Simulation summary

- W3O8 (space group P2/c): r2SCAN+U cell volume per atom 12 A^3/atom
- La3Ir4Zn4 (space group Immm): DFT (r2SCAN) cell volume per atom 20 A^3/atom
- Y2MnZnC (space group P4/mmm): DFT (r2SCAN) cell volume per atom 19 A^3/atom
- KHC4O4F2 (space group Pbcm): r2SCAN+rVV10 cell volume per atom 12 A^3/atom; vs observed: volume = 12.01 Å³/atom (120 K, diffraction)
- YSc2MgPt2 (space group P-3m1): DFT (r2SCAN) cell volume per atom 20 A^3/atom
- Sr2ZnNpS5 (space group Cmc2_1): DFT (r2SCAN) cell volume per atom 24 A^3/atom
- Rb2HgPdF6 (space group Fm-3m): DFT (r2SCAN) cell volume per atom 17 A^3/atom
- Ba3GaAs (space group C2/m): r2SCAN+rVV10 cell volume per atom 37 A^3/atom
- Sc6O (space group Pnma): DFT (r2SCAN) cell volume per atom 21 A^3/atom
- RbLiRuO4 (space group P6_3): DFT (r2SCAN) cell volume per atom 18 A^3/atom
- Pt3Zn2Al (space group P-3m1): DFT (r2SCAN) cell volume per atom 14 A^3/atom
- BaSrPbMn2Al9O20 (space group P1): r2SCAN+U cell volume per atom 12 A^3/atom
- Na2CuP4O12 (space group C2/c): DFT (r2SCAN) cell volume per atom 13 A^3/atom; vs observed: volume = 12.63 Å³/atom (diffraction)
- NaNiInCl6 (space group P-31c): r2SCAN+U cell volume per atom 24 A^3/atom
- C17H17N3O (space group P2_1): r2SCAN+rVV10 cell volume per atom 9 A^3/atom
- Ag4CuF7 (space group C2/m): DFT (r2SCAN) cell volume per atom 13 A^3/atom